First-principles data

As1 In2 N1 (P-4m2, No. 115) by PET-MAD-S 1.6 (machine-learned potential) => cell volume per atom 21.3 A^3/atom
Hf3Co3GeSi2 (P-6) by PBE (remark: doubtful: it includes the strain energy of another functional's geometry) => ΔHf -0.71 eV/atom
ordered In0.25Ga0.75Se (P3m1, No. 156), -1% (0001) biaxial strain by PBE+D3(BJ) => strain component in the direction normal to (0001) 0.617 %
ordered CdSe0.5Te0.5 (R-3m, No. 166) by PBEsol => cell volume per atom 24.7 A^3/atom
Ni1 Pd2 Pt1 (Pmm2, No. 25) by PET-OMat-S (machine-learned potential) => ΔHf -0.02 eV/atom
Al2 B3 Ga1 N6 (P3m1, No. 156) by SevenNet-l3i5 (machine-learned potential) => lowest ω_opt(Γ) (< 0 if imaginary) 93.54 1/cm
MgZn3O4 (Pmm2), -0.75% biaxial strain in the (001) plane by PBE (remark: doubtful) => average electronic part of the relative permittivity 4.454, directionally averaged long-wavelength refractive index 2.110
cubic CaMoO3, 12 GPa by r2SCAN => cell volume per atom 11.5 A^3/atom; vs observed: CaMoO3 (Pnma) at ambient pressure: volume = 11.84 Å³/atom (diffraction)